DFT results

Ca₂Ni₆GaC in R3̄m, no. 166 by MACE-MPA-0 (machine-learned potential) → volume per atom 14 Å3/atom
LaNi2Al2 in P4/nmm by DFT-PBEsol → volume per atom 17 Å3/atom
Nb₇Mn in I4/mmm, no. 139 by DFT-PBEsol → volume per atom 17 Å3/atom
Mo₆Co₇ mu phase, at 4.5 gigapascals by EAM (force field) → volume per atom 13 Å3/atom; vs measured: Mo6Co7 (R-3m) at ambient pressure: volume 12.90 Å³/atom (diffraction)
WAu₄ in R3̄m, no. 166 by DFT-HSE06 → volume per atom 17 Å3/atom
Al₂Cu₃ in R3̄m, no. 166 by DFT-PBEsol → volume per atom 13 Å3/atom
CrZn₁₂ in Im3̄, no. 204 by r²SCAN+rVV10 (remark: not the ground state) → volume per atom 15 Å3/atom
Co6Al2BC in R-3m by PET-OMat-S (machine-learned potential) → volume per atom 10 Å3/atom
LaYPt₄Ni₆ in Immm, no. 71, moments aligned ferromagnetically by DFT-PBEsol → volume per atom 15 Å3/atom
VCr₇ in I4/mmm, no. 139, at 4 gigapascals by DFT-PBEsol → volume per atom 11 Å3/atom
ordered In₀.₄Ga₀.₆As in Imm2, no. 44, biaxial ε∥ = +2%, (001) plane by MACE-MPA-0 (machine-learned potential) → volume per atom 26 Å3/atom
SnBiAs₂ in R3m, no. 160 by rVV10 → volume per atom 29 Å3/atom
51R-SiC in R3m, +3.6% uniaxial strain along [0001] by MACE-MPA-0+D3(BJ) (machine-learned potential) → volume per atom 11 Å3/atom; vs measured: unstrained SiC (51-layer polytype, R3m): volume 10.34 Å³/atom (diffraction)
Nb₄W₂Si₃Ge in Amm2, no. 38 by DFT-PBEsol → volume per atom 15 Å3/atom
defect chalcopyrite CdAl₂Se₄ in I4̄, no. 82, biaxial ε∥ = +0.8%, (001) plane by DFT-r2SCAN → volume per atom 26 Å3/atom; vs measured: unstrained CdAl2Se4 (I-4): volume 25.20 Å³/atom (diffraction)
BaMg₂LaCo in P4/mmm, no. 123 by BEEF-vdW → volume per atom 29 Å3/atom
antiperovskite FeCo₃N by DFT (LDA) → volume per atom 10 Å3/atom
β-WB in Cmcm, no. 63, biaxial ε∥ = +1.2%, (001) plane by HSE03 → volume per atom 10 Å3/atom; vs measured: unstrained WB (I41/amd): volume 10.27 Å³/atom (diffraction)
YNiAl₃ in Pnma, no. 62 by PET-OMAD-S (machine-learned potential) → volume per atom 17 Å3/atom
Ga₄AlInN₆ in Cmmm, no. 65, under uniaxial strain of +0.8% in the [001] direction by rev-vdW-DF2 → volume per atom 10 Å3/atom
Fe₃AlGe₂ in P6/mmm, no. 191, spin polarisation off by DFT-PBEsol → volume per atom 14 Å3/atom
Ce₂Rh₃Al in R3̄m, no. 166 by DFT-PBEsol → volume per atom 17 Å3/atom
MnFeIr₂Co₂In₂ in P4̄m2, no. 115, P4̄m2 configuration, 67% heteroatomic pairs by DFT-PBEsol → volume per atom 14 Å3/atom
C₈H₈Br₄ in P2₁/c, no. 14, biaxial ε∥ = +0.75%, (001) plane by HSE06+D3 → volume per atom 14 Å3/atom; vs measured: unstrained C8H8Br4 (P21/c): volume 13.40 Å³/atom (173 K, diffraction)
C₃₂H₃₀O₈S₂ in P1̄, no. 2, at 1.5 gigapascals by HSE06+D3(BJ) (remark: doubtful: the cell isn't fully relaxed) → volume per atom 9 Å3/atom; vs measured: C32H30O8S2 (P-1) at ambient pressure: volume 9.78 Å³/atom (100 K, diffraction)
wurtzite ZnTe in P63mc, started as wurtzite by PET-OMAD-S (machine-learned potential) → volume per atom 28 Å3/atom; vs measured: volume 27.59 Å³/atom (diffraction)
K₅CuO₂Te in P4/mmm, no. 123 by SevenNet-0 (machine-learned potential) → volume per atom 30 Å3/atom
MnCr₂SiSe₆ in R3, no. 146, biaxial ε∥ = +2%, (0001) plane by DFT-PBEsol → volume per atom 20 Å3/atom
PtSeO₄ in Cmcm, no. 63, at 5 gigapascals by DFT-HSE06 → volume per atom 11 Å3/atom
In₄Al₂P₃Sb₂As in R3, no. 146, biaxial ε∥ = -0.75%, (101̄0) plane by vdW-DF2 → volume per atom 30 Å3/atom
InGa2AlP2N2 in P2 by DFT-r2SCAN → volume per atom 16 Å3/atom
Y₃Tl in Pm3̄m, no. 221, biaxial ε∥ = -1.5%, (111) plane by DFT-HSE06 → volume per atom 29 Å3/atom